DFT results

## MnO (manganous oxide) (P4₂/mnm, No. 136)
r2SCAN results
formation energy: -1.87 eV per atom
lab value: MnO (Fm-3m): formation enthalpy -384.9 kJ/mol, or -1.995 eV/atom (298 K)

## Li₅SbTe (P4/mmm, No. 123)
HSE06+D3 results
formation energy: -0.95 eV per atom

## GdFe₁₅InSi₁₅O₄₈ (P1, No. 1)
r²SCAN+U results
formation energy: -2.49 eV per atom

## EuYRh₆B₄ (Pmmm, No. 47)
r2SCAN results
formation energy: -0.71 eV per atom

## Au₂Hf₃Zr₄N₆ (I4mm, No. 107)
r2SCAN results
formation energy: -1.51 eV per atom

## Pt5Cd3 (P4/mmm)
BEEF-vdW results
formation energy: -0.25 eV per atom

## La5RhSn4 (Cmcm)
r2SCAN results
formation energy: -0.86 eV per atom

## KTlLa4O4Te3 (I4mm)
PBEsol results
formation energy: -2.46 eV per atom

## AgScZrTiTe₆ (P1, No. 1)
r2SCAN results
formation energy: -0.89 eV per atom

## HfAu₃ (I4/mmm, No. 139)
r2SCAN results
formation energy: -0.45 eV per atom

## LaRhO₃ (lanthanum rhodium oxide) (Cmcm, No. 63)
HSE06 results
formation energy: -2.23 eV per atom

## BaSrSc₆Ti₂Os₆Sb₂ (P4/nmm, No. 129)
r2SCAN results
formation energy: -0.73 eV per atom

## La₆Th₂Ru₁₃Os₃ (R3̄m, No. 166)
r2SCAN results
formation energy: -0.18 eV per atom

## Cs3InO3 (C2/m)
r2SCAN results
formation energy: -1.52 eV per atom

## IrAl₃ (P6₃/mmc, No. 194)
r2SCAN results
formation energy: -0.74 eV per atom

## Heusler LiNi₂Ge (Fm3̄m, No. 225)
r2SCAN results
formation energy: -0.32 eV per atom

## Ni₃Pt₁₃Cu₂ (P31m, No. 157)
r2SCAN results
formation energy: -0.10 eV per atom

## (NH₄)₂InCl₅·H₂O (Pnma, No. 62)
r²SCAN+rVV10 results
formation energy: -0.94 eV per atom

## ZrWMn (Imma, No. 74)
r2SCAN results
formation energy: -0.08 eV per atom

## Ga₂Nb₃O₈ (Cm, No. 8)
r2SCAN results
formation energy: -2.35 eV per atom

## LiFe₂InGa₂O₈ (P2/m, No. 10)
r²SCAN+U results
formation energy: -1.86 eV per atom

## MgAl₂Si₁₀O₂₄ (Cm, No. 8)
r2SCAN results
formation energy: -3.00 eV per atom

## Cu₈Cd₁₅ZnIn₇BS₃₂ (P1, No. 1)
r²SCANh results
formation energy: -0.73 eV per atom

## Ti3CrC4 (R-3m)
r2SCAN results
formation energy: -0.70 eV per atom

## Ba₂Ge₃Si (Pnma, No. 62)
r²SCAN+rVV10 results
formation energy: -0.59 eV per atom

## CaMg₂Pd₉ (R3̄, No. 148)
r2SCAN results
formation energy: -0.43 eV per atom

## Ti₈GeSi₇ (P1̄, No. 2)
r2SCAN results
formation energy: -0.77 eV per atom

## Pt₂ZnAl (I4/mmm, No. 139)
r2SCAN results
formation energy: -0.85 eV per atom

## BaBeGeO4 (P31c)
r2SCAN results
formation energy: -2.63 eV per atom

## V2W8Mo2O35 (C2)
r²SCAN+rVV10 results
formation energy: -2.28 eV per atom

## Al₃AsP₂ (Cmc2₁, No. 36)
r2SCAN results
formation energy: -0.70 eV per atom

## zinc blende manganese monotelluride
r²SCAN+rVV10 results
formation energy: -0.54 eV per atom
lab value: MnTe (P63/mmc): formation enthalpy -111.3 kJ/mol (powder, 298 K, calorimetry)